crystal	symmetry	system	functional	result	experiment
rock-salt ScS	Fm-3m	Se substituting for S, 3.7% Se	DFT-r2SCAN	lattice parameter a 5.217 Å; per-atom volume change ΔV/V0 0.522 %	-
Sc2CuSi3	Fmmm	Pt substituting for Cu, 1 in 6	DFT-r2SCAN	lattice parameter a 7.488 Å; b lattice parameter 7.829 Å; cell parameter along the c axis 13.59 Å; ⟨dNN⟩ (dopant site, 3-fold coordination) 2.282 Å; per-atom volume change ΔV/V0 1.094 %	-
Co5W	#189	-	DFT-PBEsol	lattice parameter a 4.353 Å; cell parameter along the c axis 3.988 Å	-
B8 AlP	-	rhenium atom occupying an aluminum lattice site, on 1 of 24 sublattice sites	DFT-r2SCAN	lattice parameter a 3.613 Å; cell parameter along the c axis 5.639 Å; ⟨dNN⟩ (dopant site, 6-fold coordination) 2.478 Å; per-atom volume change ΔV/V0 -0.354 %	-
MgO16W4Zn3	#3	nitrogen atom occupying an oxygen lattice site (site 8 of 8), on 1 of 32 sublattice sites	DFT-HSE06	lattice parameter a 6.764 Å; b lattice parameter 5.753 Å; cell parameter along the c axis 6.841 Å; average distance from the dopant site to its nearest neighbor 1.901 Å; per-atom volume change ΔV/V0 0.607 %	-
AlN8Sc7	#10	oxygen atom occupying a nitrogen lattice site (site 3 of 4), on 1 of 16 sublattice sites	DFT-r2SCAN	lattice parameter a 5.463 Å; b lattice parameter 3.132 Å; cell parameter along the c axis 10.42 Å; ⟨dNN⟩ (dopant site, 6-fold coordination) 2.267 Å; per-atom volume change ΔV/V0 -0.233 %	-
Ti5Ga2N3	R-3m	-	DFT-r2SCAN	lattice parameter a 2.995 Å; cell parameter along the c axis 47.12 Å	-
Au3In4La	#123	cadmium atom occupying a gold lattice site (5-fold site), on 1 of 12 sublattice sites	DFT-r2SCAN	lattice parameter a 4.568 Å; cell parameter along the c axis 9.205 Å; ⟨dNN⟩ (dopant site, 5-fold coordination) 2.827 Å; per-atom volume change ΔV/V0 0.735 %	-
Br3LiSn	#161	-	DFT-HSE06	lattice parameter a 7.377 Å; cell parameter along the c axis 19.66 Å	-
NaO3Cl	P213	-	DFT-r2SCAN	lattice parameter a 6.539 Å	a = 6.568 Å (298 K)
AgAl3NiPt	#156	-	DFT-r2SCAN	lattice parameter a 2.882 Å; cell parameter along the c axis 12.14 Å	-
ScTe4	#124	-	DFT-r2SCAN	lattice parameter a 6.446 Å; cell parameter along the c axis 7.793 Å; mass per unit volume 5.697 g/cm^3; ⟨dNN⟩ 2.910 Å; minimum distance between any two atoms 2.879 Å	-
tetragonal PbTiO3	P4mm	Ag substituting for Ti, 1 in 8	DFT-r2SCAN	lattice parameter a 3.850 Å; cell parameter along the c axis 4.505 Å; ⟨dNN⟩ (dopant site, 5-fold coordination) 2.068 Å; per-atom volume change ΔV/V0 0.812 %	-
Cd4Se7TeZn4	#6	-	DFT-r2SCAN	lattice parameter a 7.277 Å; b lattice parameter 4.205 Å; cell parameter along the c axis 14.03 Å	-
ε-FeSi	P213	Ti substituting for Fe, 1 in 16	DFT-PBEsol	lattice parameter a 4.435 Å; ⟨dNN⟩ (dopant site, 13-fold coordination) 2.579 Å; per-atom volume change ΔV/V0 2.170 %	-
La5Si2Te	#69	-	DFT-PBEsol	lattice parameter a 11.27 Å; b lattice parameter 11.27 Å; cell parameter along the c axis 14.20 Å	-
InSbSe4	#10	sulfur atom occupying a selenium lattice site (next to 2 In, 1 Sb and 1 Se), on 1 of 16 sublattice sites	rVV10	lattice parameter a 5.494 Å; b lattice parameter 4.016 Å; cell parameter along the c axis 7.050 Å; ⟨dNN⟩ (dopant site, 4-fold coordination) 2.806 Å; per-atom volume change ΔV/V0 -1.096 %	-
As2ScY2	#127	aluminum atom occupying an arsenic lattice site, on 1 of 12 sublattice sites	DFT-r2SCAN	lattice parameter a 7.537 Å; cell parameter along the c axis 4.033 Å; ⟨dNN⟩ (dopant site, 9-fold coordination) 2.984 Å; per-atom volume change ΔV/V0 0.749 %	-
Pd2CuSn	P4/mmm	In substituting for Sn, 1 in 8	DFT-r2SCAN	lattice parameter a 3.981 Å; cell parameter along the c axis 7.762 Å; ⟨dNN⟩ (dopant site, 12-fold coordination) 2.798 Å; per-atom volume change ΔV/V0 -0.164 %	-
HfSe6Sn2	#162	-	HSE06+D3	lattice parameter a 6.588 Å; cell parameter along the c axis 6.417 Å; mass per unit volume 6.125 g/cm^3; ⟨dNN⟩ 2.692 Å; avg. interlayer spacing 6.417 Å	-
FHOZn	#62	-	DFT-r2SCAN	lattice parameter a 10.31 Å; b lattice parameter 3.127 Å; cell parameter along the c axis 4.631 Å	a = 10.228, b = 3.112, c = 4.716 Å (diffraction, on the paper's own axes)
Sr3GeN3	R-3	-	DFT-r2SCAN	lattice parameter a 9.676 Å; cell parameter along the c axis 9.800 Å	a = 9.665 Å (single crystal, single-crystal X-ray diffraction)
Ge6Se3SnTe4	#8	-	DFT-r2SCAN	lattice parameter a 7.733 Å; b lattice parameter 4.125 Å; cell parameter along the c axis 23.86 Å	-
CoSeS	P3m1	-	r2SCAN+rVV10	lattice parameter a 3.353 Å; cell parameter along the c axis 5.072 Å; mass per unit volume 5.714 g/cm^3; ⟨dNN⟩ 2.268 Å; avg. interlayer spacing 5.072 Å	-